Simulation summary

When Rh5Pd2Zn [I4/mmm] (on the lattice of Pt5Pd2Zn) is calculated with DFT (r2SCAN), the DOS within ~0.2 eV of EF is 1.487 states/eV per atom.
When BaAgPb6 intermetallic [P4/mmm, No. 123] is calculated with hybrid DFT (HSE06), the calculated bandgap is 0.00 eV.
We ran DFT-PBEsol on hafnium iron germanide (HfFe6Ge6) [P6/mmm, No. 191] (-2.4% biaxial strain parallel to (10-10), zero out-of-plane strain) and found that its DOS within ~0.4 eV of EF is 0.920 states/eV per atom, its spin polarisation in the vicinity of the Fermi level is -44.46 %, its largest atomic spin magnetic moment is 1.253 μ_B and its mean in-plane stress σ∥ (positive = tensile) is -12.07 GPa. When HfFe6Ge6 (P6/mmm) is measured, the ordered moment is 1.9 μB (for Fe, at a low temperature, by neutron diffraction, on a powder).
When Ba2Pt3HgSn4 [P-4m2] is calculated with PET-OMat-S (machine-learned potential), the ΔHf is -0.68 eV per atom.
We ran DFT-PBEsol on Sr2HFBr2 [P-4m2, No. 115] and found that its lowest zone-centre optic mode frequency (negative when imaginary) is 89.34 cm^-1, its mean electronic dielectric constant ε∞ is 3.711, its mean long-wavelength refractive index is 1.926 and its birefringence (ne − no) is 0.003.
We ran SevenNet-l3i5+D3(BJ) (machine-learned potential) on Mg5B3O9F [Cm, No. 8] (remark: without LO-TO splitting) and found that its highest Γ-point phonon frequency is 1380 cm^-1.
We ran WC on LaBiO3 [C2/m] and found that its atomic volume is 18.0 A^3/atom.
When CuOF [Pna21, No. 33] is calculated with PBEsol+SOC, the largest atomic spin magnetic moment is 0.110 μ_B and the magnitude of the largest atomic orbital magnetic moment is 0.008 μ_B.
When Sc2Rh4ZnAl intermetallic [R-3m, No. 166] is calculated with HSEsol, the calculated bandgap is 0.00 eV.
We ran DFT (LDA) on copper manganese oxide (CuMn2O4) [Fd-3m, No. 227] (uudd state) and found that its DOS within ~0.4 eV of EF is 0.663 states/eV per atom, its largest atomic spin magnetic moment is 2.248 μ_B and its energy relative to the solution from a ferromagnetic initial guess is 104.9 meV per Mn atom.
When cubic SrNbO3 (+2% biaxial strain parallel to (001), zero out-of-plane strain) is calculated with MACE-MPA-0 (machine-learned potential), the elastic strain energy is 13.15 meV/atom and the mean in-plane stress σ∥ (positive = tensile) is 7.332 GPa.
When ZrTiZnGa intermetallic [I-4m2, No. 119] is calculated with PET-OMat-S (machine-learned potential) (remark: without LO-TO splitting), the highest Γ-point phonon frequency is 237 cm^-1.
We ran DFT (r2SCAN) on CoAu7 [I4/mmm] and found that its net magnetic moment μ is 0.00 μB/atom.
We ran DFT (r2SCAN) on Hf3TiC2S2 [P-3m1, No. 164] (-1.2% (0001) biaxial strain) and found that its lattice parameter a is 3.297 Å, its unit cell dimension c is 23.79 Å, its volumetric mass density is 9.961 g/cm³, its average nearest-neighbor distance is 2.331 Å, its distance from titanium to the closest atom in its first coordination shell is 2.186 Å and its longest center-to-vertex distance in the Ti coordination polyhedron is 2.186 Å.
We ran MS1 on Sr2PdI [P21/m] and found that its DOS within ~0.2 eV of EF is 0.387 states/eV per atom.
We ran r2SCAN+D3(BJ) on C8H6BrN3O2 [P-1, No. 2] (+2.4% biaxial strain parallel to (001), zero out-of-plane strain) (remark: doubtful) and found that its me* is 5.56 m_0.